Simulation summary

TeSe (100) surface (space group C2), 11.1 Å film
functional: PBE
electron affinity: 5.0 eV

ScAlN2 (space group C2/m), Cd substituting for Al, under +1% of biaxial strain in the (11-20) plane ({110} on the underlying cubic axes), 11.1% Cd
functional: RPBE
remark: doubtful
cell spin magnetic moment: 0.370 μB
largest local spin magnetic moment μ_spin: 0.085 μB

NiSi (space group Pmmn), (010) surface, 8.1 Å film
functional: vdW-DF2
average DOS within approximately ±0.2 eV of the Fermi level: 0.322 states/eV per atom

Mg4SnPbP4 (space group I-42m)
functional: MACE-MPA-0 (machine-learned potential)
ΔH_f: -0.3 eV per atom

niobium tungsten selenide (NbWSe4) (space group P-3m1), tungsten-site molybdenum (MoW), 1 in 6
functional: LDA
average DOS within approximately ±0.4 eV of the Fermi level: 0.387 states/eV per atom

ordered Hf0.5Ti0.5Cl4 (space group P2), chlorine-site selenium (SeCl) (site 4 of 4), 1 in 24
functional: optB88-vdW
cell spin magnetic moment: 1 μB
largest local spin magnetic moment μ_spin: 0.775 μB

alpha-NaFeO2-type potassium bismuth sulfide (11-20) surface, 10.4 Å film
functional: PBEsol
remark: doubtful: it includes the strain energy of another functional's geometry
γ_surf: 0.5 J/m²

intermetallic RhCo, (100)-oriented film, about 8 Å thick ({0001} on the underlying hexagonal axes), with Ni for the outermost Co
functional: AM05
magnetic moment: 0.9 Bohr magnetons per atom

ferroelectric LiNbO3 (space group R3c), (11-20) surface, 5.2 Å film
functional: PBE
computed minimum vertical band gap: 3.573 eV
experiment: bulk LiNbO3 (R3c): smallest direct gap 3.9 eV (single crystal, 298 K, direct transition)

B2 ruthenium aluminide
functional: PBEsol
average DOS within approximately ±0.2 eV of the Fermi level: 0.773 states/eV per atom
average v_F: 5.696 10⁵ m/s

RbSrCO3F (11-20) surface (space group P-6m2), 10.5 Å film
functional: PBEsol
E_vac − E_VBM: 5.4 eV

ordered Cd0.5Zn0.5S0.5Se0.5 (11-20) surface (space group P3m1), 8.2 Å film
functional: PBE0@PBE
computed energy band gap: 3.5 eV
experiment: Cd0.5Zn0.5S0.5Se0.5 (wurtzite, P63mc): band gap 2.43 eV (film, 300 K, optical transmission)

intermetallic TaW6 (010) surface (space group Fmmm), 6.7 Å film
functional: r2SCAN
nearest-neighbor distance averaged over all atoms: 2.705 Å
geometric slab thickness excluding atomic radii: 4.695 Å
shortest interatomic contact: 2.678 Å

lanthanum copper oxyselenide (LaCuOSe) (space group P4/nmm), (100) face, 8.0 Å film
functional: LDA
computed minimum vertical band gap: 1.348 eV
experiment: bulk LaCuOSe (ZrCuSiAs type, P4/nmm): band gap 2.8 eV

ordered HgAl0.5In1.5Te4 (space group C2)
functional: MACE-MPA-0+D3(BJ) (machine-learned potential)
volume: 34 Å3/atom

intermetallic BaMg2Pb2 (space group P4/nmm)
functional: SevenNet-0 (machine-learned potential)
ΔH_f: -0.4 eV per atom